* ordered Cs$_{0.2}$K$_{0.8}$ (010) [C2/m], 11.0 Å thick: WC (remark: doubtful) density of states at the Fermi level 0.850 states/eV per atom
* WMoTe3S, sheet: rSCAN (remark: doubtful: it includes the strain energy of another functional's geometry) energy of mixing from WMoTe4 and WMoS4 as such sheets -15.73 meV/atom
* scheelite-type AgO$_4$I (001), 11.7 Å thick: DFT (r2SCAN) electron affinity 6.7 eV
* In$_3$Ga$_2$AlP$_6$ [P3m1], neutral Ga$_{i}$, 36 atoms per supercell: PBE+D2 (remark: doubtful) net spin moment of the cell 0.001 μB, largest spin moment on one atom 0.000 μB
* GeO2, (101) film, about 7 Å thick, with Se for the outermost O: PBE0@PBE computed smallest direct gap 2.135 eV
* silicon nitride, (0001) film, ~7 Å thick, outermost N replaced by Sb: HSE06@PBE computed band gap 2.3 eV
* TiSn3S4Te3Se [Cm]: PET-OMAD-S (machine-learned potential) volume 26 Å³ per atom
* PdAu, (110) film, ~10 Å thick ({100} of the parent cubic lattice), outermost Au replaced by Cu: DFT-LDA (remark: doubtful) work function 5.2 eV
* A15 V3Ge [Pm-3n]: DFT (r2SCAN) (remark: doubtful) density of states within about 0.4 eV of the Fermi level 1.051 states/eV per atom
* HfZr$_2$N$_3$ (10$\bar{1}$0) [P$\bar{3}$m1], 11.2 Å thick: WC work function 3.3 eV
* GeSi$_3$C$_3$Sn [Pm], B$_{C}$ (site 1 of 6), with 16.7% boron: DFT (r2SCAN) lattice constant a 6.006 Å, lattice constant b 3.324 Å, lattice constant c 11.42 Å, mean distance from the doped site to its 4 nearest neighbours 2.007 Å, change in volume per atom 1.677 %
* CaB6 [Pm-3m], (110) surface, 8.8 Å film: MACE-MPA-0 (machine-learned potential) surface energy 2.5 J/m²
* Y$_3$AlIn$_2$N$_6$ [P3m1]: DFT (PBE) mean electron mass 0.19 electron masses
* rock-salt aluminum nitride: PBE+D4 computed smallest direct gap 5.618 eV [measured: AlN (F-43m): smallest direct gap 5.93 eV (film, spectroscopic ellipsometry)]
* Sc$_2$In$_2$AlN$_5$ (010) [Imm2], 6.9 Å thick: DFT (PBE) electron affinity 3.3 eV
* ScZnInO$_4$ [R3m]: DFT (r2SCAN) hole mass (harmonic mean over directions) 1.905 m_e
* In4P2AsSb [Cm], (010) surface, 8.7 Å film: DFT (PBE) electron affinity 4.0 eV
* MnTiSe$_3$ [R3m], sheet, 1 layer thick: DFT-LDA (remark: not the ground state; doubtful) work function 5.1 eV
* Al$_3$As$_2$Bi [I$\bar{4}$m2]: LAK (remark: doubtful: it includes the strain energy of another functional's geometry) energy of formation -0.3 eV per atom
* ordered Sr$_{0.5}$Ca$_{0.5}$Mg$_2$ [P6$_3$mc]: PBEsol+D3(BJ) (remark: doubtful) density of states within about 0.4 eV of the Fermi level 0.747 states/eV per atom
* ordered In$_{0.5}$Al$_{0.5}$N (11$\bar{2}$0) [R3m], 10.0 Å thick: DFT-LDA electron affinity 4.7 eV
* cubic silicon diarsenide, neutral Si$_{i}$, supercell size: 24 atoms, chemical potential limit: As-rich: DFT (r2SCAN) (remark: doubtful: it includes the strain energy of another functional's geometry) defect formation energy 2.0 eV
* W2MoS5Te [Cm], sheet, 1 layer: GLLB-SC computed smallest direct gap 2.368 eV
* CSi$_7$ (010) [Cm], 3.6 Å thick: DFT (PBEsol) surface energy 1.0 J/m²